First-principles data

Compound; Space group; Case; Theory; Remark; Result; experimental value
CuAg2C3N3S3; Cm; -; PET-OMAD-S (machine-learned potential); -; "isotropic aggregate VS 1.678 km s⁻¹; Debye temperature from elastic constants 209.0 K"; -
Cu3AsS4; P-43m; +2% uniaxial strain parallel to [110]; HSE; doubtful; calculated direct gap Eg,dir 0.824 eV; unstrained Cu3AsS4 (Pmn21): smallest direct gap = 1.44 eV (optical and photocurrent spectra)
SiN2; Pa-3; +2% uniaxial strain along [111]; N12; without LO-TO splitting; highest Γ-point phonon frequency 1013 cm^-1; -
Hg2ZnSSe2; P3m1; -; PET-MAD-S 1.6 (machine-learned potential); without LO-TO splitting; highest Γ-point phonon frequency 311 cm^-1; -
Fe3Se; Cmcm; -; r²SCAN; -; "mean density of states in a window of roughly ±0.2 eV centred on EF 0.529 states/eV per atom; spin polarisation in the vicinity of the Fermi level -35.07 %; largest atomic spin magnetic moment 3.006 Bohr magnetons"; -
zinc-blende ZnTe; -; +2.25% biaxial strain parallel to (111); GGA-PBEsol; -; V/N 28.8 Å3/atom; unstrained ZnTe (F-43m): volume = 28.22 Å³/atom (diffraction)
Mg2STe; R3m; -; r²SCAN; -; "lowest q = 0 optical phonon frequency ν_opt (minus sign if imaginary) 64.74 cm^-1; κl,avg (300 K) 11.74 W/m-K; κph(300 K) perpendicular to the c axis 13.20 W/m-K; lattice contribution to the c-axis thermal conductivity at 300 K 8.824 W/m-K; orientation-averaged phonon thermal conductivity at 300 K for isotopically pure material 12.42 W/m-K"; -
AsP; P-3m1; -; HSE06+D3(BJ); -; mean density of states in a window of roughly ±0.2 eV centred on EF 0.113 states/eV per atom; -